Computed values

r²SCAN+rVV10 with independent particles and HSE06's gap, at 589 nm predicts that Ba2GaSbS5 in Pnma has a refractive-index anisotropy Δn at 589 nm (when below the direct energy gap) of 0.122 and a real part of the refractive index at 589 nm (provided the direct gap exceeds the photon energy) of 2.57.

r²SCAN+rVV10 predicts that F6NaRbSn in Pbcn, orthorhombic (remark: without LO-TO splitting) has a highest-frequency Γ mode without LO–TO splitting of 601 1/cm.

r2SCAN meta-GGA predicts that H5IrSr2 in I4mm, tetragonal has a magnetic moment per atom of 0.00 μB/atom.

r²SCAN, for the best-conducting or the mean polarisation gives LuPd2Zn in Fm-3m, cubic a ħω_p of the lowest plasmon (most conductive polarisation or polarisation average) of 12.80 eV.

r2SCAN meta-GGA predicts that kesterite Ag2GeS4Zn has an electron density-of-states effective mass of 0.19 m_e, a lightest principal electron mass of 0.19 m_e, an electron effective mass in the heaviest direction of 0.20 m_e, an energy separation to the next conduction band at the CBM of 1.57 eV, a hole DOS mass of 1.56 m_e and an effective hole mass m_h* along the direction of smallest mass of 0.90 m_e.

r²SCAN+rVV10 gives Cl2F2Sn in Cmce, orthorhombic a heat of formation of -1.96 eV per atom.

r²SCAN+rVV10 gives S4W2Xe in P-6m2, hexagonal an electron density-of-states effective mass of 1.87 m_e, a lightest principal electron mass of 0.31 m_e, an energy separation to the next conduction band at the CBM of 0.30 eV, a hole DOS mass of 1.14 m_e, an effective hole mass m_h* along the direction of smallest mass of 0.91 m_e and an effective hole mass m_h* along the direction of largest mass of 1.31 m_e.

r2SCAN meta-GGA predicts that Lu3Th in Pm-3m has a logarithmic average phonon frequency ω_log in r2SCAN of 7.8 meV, a clean-limit London penetration depth (r2SCAN) of 76 nm, a ξ_0 (clean limit, r2SCAN) of 190 nm, a spread of SC gap Δ(k) over the FS, r2SCAN of 56 % and a λ⟨ω²⟩ (r2SCAN) of 45 meV².

a learned potential, harmonic, on a structure that the potential relaxed and DFT didn't gives NaCa2N in P-3m1 a MLIP-predicted lowest ω_opt(Γ) (< 0 if imaginary) of 39 1/cm, a MLIP highest zone-center phonon frequency without the non-analytical correction of 385 1/cm, a phonon ω_min over cell-doubling q (ML potential, < 0 if imaginary) of 18 1/cm, a most negative phonon frequency (MLIP, 0 if no imaginary modes) of 0 1/cm, a highest phonon frequency from a machine-learned interatomic potential of 473 1/cm and an average vibrational frequency calculated with a machine-learned force field of 212 1/cm.

r2SCAN meta-GGA predicts that double perovskite La2MgO6Zr has a decomposition energy (negative if stable) of 11 meV atom⁻¹.

HSE06 hybrid DFT gives CrSBr in I41md a theoretical min. direct gap of 2.34 eV. In the lab, CrSBr (FeOCl-type layered, Pmmn) shows a band gap of 1.54 eV (scanning tunnelling spectroscopy).

r2SCAN meta-GGA gives InLiO6Si2 pyroxene an effective hole mass m_h* along the direction of largest mass of 9.53 m_e, a vertical energy spacing from the valence band edge to the next band below of 0.22 eV, a minimum energy separation to the next conduction band for states near the CBM of 2.72 eV, a minimum VB1–VB2 splitting over states near the VBM of 0.02 eV, a magnitude of the exchange splitting of the conduction band edge of 0.00 eV and a magnitude of the exchange splitting of the valence band edge of 0.00 eV.